PBE0@PBE gives the (10-10) surface of InAlO3 [P63/mmc] (8.5 Å film) a computed smallest direct gap of 3.879 eV. LDA gives the TiNbN₂ (001) surface [I4₁/amd] (thickness t = 8.6 Å) (remark: doubtful: it includes the strain energy of another functional's geometry) a surface energy of 1.76 J/m². PBE+D3(BJ) gives neutral antisite Cd on the S sublattice (CdS) in CdZnSSe [P3m1] (36-atom simulation cell) (remark: doubtful) a net spin moment of the cell of 0.157 μB and a largest spin moment on one atom of 0.028 μB. PBEsol gives a neutral Zn-on-Cd antisite (site 2 of 2) in ZnCd5Te6 [P31m] (36-atom cell, from the pure elements) a formation energy of 0.08 eV. HSE06@PBE gives an atomically thin sheet of rhombohedral BiI₃ (2-layer) a computed smallest direct gap of 3.205 eV. Measurements on bulk BiI3 (R-3) find a smallest direct gap of 1.96 eV (single crystal, spectroscopic ellipsometry). r2SCAN gives an atomically thin sheet of GeAsSe a computed widest gap near the Fermi level of 2.248 eV and a computed gap between filled and empty levels of 2.248 eV. PW91 predicts that the (110) surface of MgCdO2 [P4/mmm] (6.9 Å film) has a computed band gap of 0.46 eV. r2SCAN predicts that the B₃NP₂ (100) surface [Imm2] (thickness t = 6.0 Å) has an ionization energy of 5.78 eV. PBE gives Se substituting for I in Rb3CsCl3I [Pm-3m] (1 in 4) a lattice constant a of 7.008 Å, a mean distance from the doped site to its 6 nearest neighbours of 3.434 Å and a change in volume per atom of -1.361 %. PBE predicts that In₃NPAs [Cm] has a volume of 23.4 Å³ per atom. PBEsol predicts that the TaVF (010) surface [Cm] (thickness t = 6.1 Å) has a density of states within about 0.2 eV of the Fermi level of 0.793 states/eV per atom. PBEsol gives a neutral Ge vacancy (site 3 of 5) in Ge5Si2C [P3m1] (32-atom cell, from the pure elements) a formation energy of 2.49 eV. SevenNet-l3i5 (machine-learned potential) gives a neutral P-on-Al antisite in Ga2AlP2As [P3m1] (24-atom cell, from the pure elements) a formation energy of 1.97 eV. PBEsol gives a (10-10) film of ZrN (about 8 Å thick, with Ti for the outermost Zr) a density of states within about 0.2 eV of the Fermi level of 0.366 states/eV per atom. vdW-DF-C09 gives a neutral Co interstitial in HfCoSi [Imm2] (under -0.75% of biaxial strain in the (110) plane (on the ordered crystal's own axes), 24-atom cell) a net spin moment of the cell of 0.003 μB and a largest spin moment on one atom of 0.002 μB. PBE predicts that NbRu2Al [P4/mmm] has an elastic constant C13 of 141.7 GPa, an elastic constant C33 of 397.3 GPa, an elastic constant C44 of 99.54 GPa, a Poisson's ratio (Hill average) of 0.286, a longitudinal speed of sound in a polycrystal of 6.387 km/s and a transverse speed of sound in a polycrystal of 3.494 km/s.